Simulation summary

MgGa2SiP4 (I-42m, No. 121), keeping the MgGa2SiAs4 lattice; r²SCAN+D3(BJ)-ATM; computed direct gap Eg,dir 1.520 eV
AuAgSn4 (P4/mmm, No. 123); TM; density of electronic states g(E) within roughly 0.4 eV on either side of the Fermi level 0.475 states/eV per atom
RhPdCuAl (F-43m, No. 216); r²SCAN; average volume per atom 13.2 Å³/atom
InSbSeTe2 (C2/m, No. 12), +1% [010] uniaxial strain; rVV10; average volume per atom 31.6 Å³/atom
CaAuSb (P63mc, No. 186), +1.2% [1-100] uniaxial strain; GAM (remark: doubtful: this method may have relaxed the cell to another structure than the given one); density of electronic states g(E) within roughly 0.2 eV on either side of the Fermi level 0.109 states/eV per atom; E_strain 0.587 meV per atom; uniaxial stress (tension positive) 0.682 GPa
GeSiC2 (P-4m2, No. 115), under 10 GPa pressure; r²SCAN0; computed direct gap Eg,dir 3.619 eV
PbO2 (C2/m, No. 12), +3% [010] uniaxial strain; GGA-PBEsol; wavenumber of the lowest-lying optical phonon at the Brillouin zone centre (negative if imaginary) 73.29 1/cm
Mg2Zn3Al (R-3m); r²SCAN+D3(BJ); density of electronic states g(E) within roughly 0.4 eV on either side of the Fermi level 0.294 states/eV per atom
GaSiCN (P3m1, No. 156); r²SCAN; average volume per atom 10.8 Å³/atom
InAl3S4 (P63mc); r²SCAN+D3(BJ); average volume per atom 22.8 Å³/atom
Ta3Mn3Ir3Al2Tl (Imm2); r²SCAN; average volume per atom 14.6 Å³/atom
low cristobalite (SiO2), (110) in-plane biaxial strain of -1%; BEEF-vdW; E_strain 0.842 meV per atom; mean in-plane stress σ∥ (positive = tensile) -0.525 GPa
AuSeH (P-1, No. 2); HSEsol; density of electronic states g(E) within roughly 0.2 eV on either side of the Fermi level 0.036 states/eV per atom
Mg2SiO4 (Cmc21), at 5 GPa; r²SCAN; static k value 13.5 [experiment: Mg2SiO4 (forsterite, Pnma) at ambient pressure: static permittivity 6 (at 1 MHz, substrate ceramic)]
Cd2Sn2P3Sb (C2, No. 5); r²SCAN; average volume per atom 27.6 Å³/atom
SrMg3Cd2 (P6/mmm); PET-OMat-S (machine-learned potential); wavenumber of the lowest-lying optical phonon at the Brillouin zone centre (negative if imaginary) 64.77 1/cm
LaTiIr2Ga (I-4m2); HSE; formation energy from the elements -0.88 eV per atom
Sc2NbB6 (P6/mmm, No. 191); rSCAN; density of electronic states g(E) within roughly 0.2 eV on either side of the Fermi level 0.171 states/eV per atom
Ca6PdSb2Au3 (Immm, No. 71); GGA-PBEsol; computed energy band gap 0.00 eV
V2TiSiC4 (P3m1); HSE (remark: without LO-TO splitting); ω_max(Γ) 773 1/cm
ZrTiNb2Si2 (P4mm, No. 99); PET-MAD-S 1.6 (machine-learned potential) (remark: without LO-TO splitting); ω_max(Γ) 375 1/cm
Zr6InSi (Pm-3, No. 200); SevenNet-l3i5 (machine-learned potential); average volume per atom 21.0 Å³/atom
Mg2Cd2STe3 (Cm, No. 8), (001) in-plane biaxial strain of -2.4%; r²SCAN; static k value 8.6
ScAgSSe (R-3m); r²SCAN; average volume per atom 21.1 Å³/atom
Cd2PAt (I-42d, No. 122); r²SCAN; formation energy from the elements -0.44 eV per atom
Ni2PbO4 (Fd-3m, No. 227); HSE (remark: without LO-TO splitting); ω_max(Γ) 644 1/cm
MgBeGe2As4 (I-4, No. 82); SCAN0; computed direct gap Eg,dir 2.218 eV
Fe2Ni4MgHgN2 (I4/mmm, No. 139); GGA-PBEsol; density of electronic states g(E) within roughly 0.4 eV on either side of the Fermi level 0.885 states/eV per atom; degree of spin polarisation around EF -21.75 %; shear modulus (VRH average) 81.46 GPa; Hill-averaged Young's modulus 214.0 GPa; maximum phonon frequency at Γ (simulation cell) 694.0 1/cm; maximum atom-resolved spin moment 1.848 Bohr magnetons
RbK2InCl4 (P2/m, No. 10), +1.5% (001) biaxial strain, out-of-plane dimension fixed; mBJ; computed energy band gap 4.52 eV
Li3H2F (Immm); HSE; wavenumber of the lowest-lying optical phonon at the Brillouin zone centre (negative if imaginary) 269.6 1/cm
TiIrGe (F-43m, No. 216); r²SCAN; maximum phonon frequency at Γ (simulation cell) 257.2 1/cm; Poisson's ratio from the Hill-averaged bulk and shear moduli 0.385; polycrystalline longitudinal sound velocity 4.859 km s⁻¹; vt (polycrystal) 2.104 km s⁻¹; ΘD (elastic) 273.3 K [experiment: TiIrGe (Pnma): Debye temperature 399 K (polycrystal, calorimetric, T^3 term of low-temperature specific heat)]
SrMg4SO4 (C2/m); mTASK; me* 0.39 m0